Q: What does r2SCAN+rVV10 give for Pb$_{2}$Pt(110) surface (#140)?
A: The surface energy per unit area is 0.6 J/m^2.

Q: What does PBEsol give for Si(111) with 1/3 ML each of H, OH and SH?
A: The E$_{graft}$ is -0.341 eV per site.

Task: estimate the r2SCAN+rVV10 result for In$_{2}$Lu$_{4}$Se$_{7}$ (#38).
Answer: mass density 6.79 g/cm^3, E$_{compound}$ − E$_{competing}$ phases 33 meV/atom and cohesive energy (E$_{coh}$) 4.95 eV/atom

Task: estimate the HSE06 multiphonon capture (equal parabolas, linear coupling) plus radiative capture result for the Cd point defect in the Ga$_{30}$In$_{6}$N$_{36}$ host.
Answer: log₁₀ of the hole capture coefficient C$_{p}$ -5.01 cm³/s

Task: estimate the r2SCAN+rVV10 result for B$_{2}$O$_{9}$S$_{2}$ (#5).
Answer: theoretical E$_{g}$ 7.7 eV

Q: What does HSE06 give for CuMg$_{2}$P$_{3}$Sr$_{2}$ (#194)?
A: The theoretical E$_{g}$^dir is 2.00 eV.

Task: estimate the DFT code (PBEsol) result for polar orthorhombic HfO$_{2}$ in the +2 charge state with 1 Hf and 2 O removed and 1 C and 1 Zr added (configuration 62323a).
Answer: E$_{rel}$ (start = 0) -0.03 eV

Q: What does HSE06 defect energies in mass action give for MoS$_{2}$ doped to 10^19.6 cm⁻³ with tantalum, grown at 1000 °C in 10^−4 bar of hydrogen with the anion chemical potential a fraction 0.8 of the way from the anion-poor to the anion-rich limit, and subsequently annealed at 675 °C (remark: hydrogen from H2 or its compound with the anion, whichever gives it the lower chemical potential)?
A: The log10 hole carrier concentration (cm-3) is 18.44, the solid solubility as log10(atoms/cm³) is 20.71 and the chemical-potential supersaturation is -0.793 eV.

Task: estimate the r2SCAN result for Gd2Cu3 (Cmce).
Answer: largest site-resolved magnetic moment 7.26 μ_B, magnetisation μ$_{0M}$ 1.89 T, abs((N_↑ − N_↓)/(N_↑ + N_↓)) at E$_{F}$ 11 % and E(lowest non-FM order) − E(FM) 13 meV per magnetic atom

Task: estimate the r2SCAN+rVV10 result for K2Na3(N3)5 (C2/m).
Answer: magnetization M 0.0 μB per atom

Task: estimate the r2SCAN result for AsSU (#129).
Answer: elongation of the Wulff shape 1, flatness of the Wulff construction 1.42, area fraction of the dominant facet family in the Wulff shape 42 %, weighted surface energy of the Wulff shape 0.77 J/m^2, ΔE$_{f}$ (5 nm particle) -1.345 eV/atom and ECS sphericity 0.90

Q: What does r2SCAN give for LiRu$_{3}$Sc$_{4}$ (#123)?
A: The cell volume per atom is 18 A^3/atom.

Task: estimate the HSE06 result for ReO3-type O$_{3}$U.
Answer: theoretical E$_{g}$ 3.2 eV
As measured, it has a band gap of 2.17 eV (experimental value quoted from Idriss).

Q: What does our DFT code (PBEsol) give for Si: silicon with 1 Pt and 1 H added, structure 1fd9b8?
A: The E$_{rel}$ (start = 0) is -0.51 eV.

Task: estimate the r2SCAN result for Zr2CuSbP2 (R3m).
Answer: mass density 6.01 g/cm^3, E$_{compound}$ − E$_{competing}$ phases 112 meV/atom, cohesive energy (E$_{coh}$) 5.02 eV/atom and density of states at the Fermi level 0.38 per eV per atom

Q: What does r2SCAN+rVV10 give for HPd$_{3}$Sn (#221)?
A: The formation enthalpy is -0.4 eV/atom.

Task: estimate the r2SCAN result for Al$_{2}$LuO$_{6}$Y (#146).
Answer: theoretical E$_{g}$^dir 6.06 eV

Task: estimate the HSE06+D3 result for chalcopyrite CuGaTe$_{2}$.
Answer: theoretical E$_{g}$ 1.6 eV
In the lab, CuGaTe2 (I-42d) shows a band gap of 1.24 eV (300 K, p-type).

Task: estimate the r2SCAN (on a learned potential's structures, which DFT didn't relax again where its forces were small, with any size correction from that potential's own relaxations) result for Ba$_{6}$Lu$_{2}$O$_{18}$W$_{3}$ (#166).
Answer: migration energy of interstitial copper 1.38 eV

Q: What does HSE06 give for Rb5TeCl3 (Cmcm)?
A: The theoretical E$_{g}$ is 2.4 eV.

Q: What does RPBE give for B$_{2}$C$_{3}$Ni$_{2}$Th$_{3}$(001) surface (#139)?
A: The adsorption energy of intact CO (RPBE) is -1.72 eV.

Task: estimate the r2SCAN result for K$_{2}$MoO$_{4}$ (#14).
Answer: magnetization M 0.0 μB per atom

Task: estimate the r2SCAN result for LuOs$_{2}$Zr(311) surface (#225) (another cut).
Answer: surface energy per unit area 2.4 J/m^2

Task: estimate the HSE06 result for CuO$_{8}$Ta$_{3}$ (#15).
Answer: theoretical E$_{g}$ 2.1 eV

Task: estimate the VASP (PBEsol) result for GaP doped with Mg to 1.5×10¹³ cm⁻³ at a strain of +0.6% (remark: the next with an even envelope).
Answer: level spacing ΔE (ground to next level) 31.2 meV

Q: What does PBE give for Au$_{2}$Ca$_{2}$Pb (#127)?
A: The cell volume per atom is 26 A^3/atom.
As measured, Au2Ca2Pb (P4/mbm) has a volume of 24.72 Å³/atom (293 K, diffraction).

Q: What does r2SCAN give for H in an interstitial position (H$_{\mathrm{i}}$) in Ba$_{2}$Pd$_{6}$Sb (#12)?
A: The H–host binding energy for a single guest atom is 0.60 eV, the volume change on inserting one H atom is 4.6 Å³ and the change in total magnetization of the cell upon insertion of one H atom is 0.00 μ_B.

Q: What does RPBE give for GePaPt$_{3}$(001) surface (#99)?
A: The RPBE adsorption energy of C is 3.03 eV.

Q: What does PBEsol give for the strained Rh/Ni$_{1}$/Co$_{3}$/Ir$_{2}$/Cu$_{1}$ stack (ε = −1.5%)?
A: The strain energy per unit area of the magnetic layer and its cap is 1.90 J/m^2.

Q: What does r2SCAN+rVV10 give for Cd$_{4}$Cl$_{3}$P$_{2}$ (#205)?
A: The cell volume per atom is 25 A^3/atom.

Task: estimate the VASP (HSE06, coarse mesh) result for GaSb (ε = +1.4%).
Answer: second-order radiative rate coefficient B 1.98 10⁻¹⁰ cm³/s, common logarithm of the Auger coefficient for the direct ehh process -28.43 cm⁶/s and height of the lowest X or L conduction-band minimum 0.264 eV

Task: estimate the r2SCAN+rVV10 result for AgNbS$_{6}$Ti$_{2}$(11-20) surface (#148).
Answer: electron work function 5.4 eV